compound  space group  experimental value  method  result
CaMgTeSe  R3m  -  r2SCAN+rVV10  incompressibility 52 GPa
Sr3GaN3  P6_3/m  volume 19.25 Å³/atom (235 K, diffraction)  r2SCAN+rVV10  cell volume per atom 18.9 Å³ per atom
MoSi2-type Zr2Pd(103) surface  -  -  DFT (r2SCAN)  surface formation energy 1.61 J m⁻²
TaNi5S2  I4/mmm  -  a learned potential, on a structure that the potential relaxed and DFT didn't  equilibrium volume V_0 from ML force field relaxation only (no DFT relaxation) 13.95 Å³ per atom; MLFF formation energy E_form of the MLFF-optimised structure without DFT re-optimisation -0.373 eV/atom; machine-learned force field energy above the hull of competing phases (MLFF-optimised geometry, not optimised by DFT) 110 meV atom⁻¹
SrLa3Cr2Ru2O12(010) surface  Pmc2_1  -  DFT (r2SCAN)  surface formation energy 1.46 J m⁻²
Mg8NiRh12CuAs12  Pm-3m  -  DFT (r2SCAN)  shear modulus 57 GPa; Young's modulus 149 GPa
BaZrBi  I4/mmm  -  r2SCAN+rVV10  formation energy -0.63 eV/atom
Be2GeSiAs4  Pc  -  hybrid DFT (HSE06)  cell volume per atom 19.3 Å³ per atom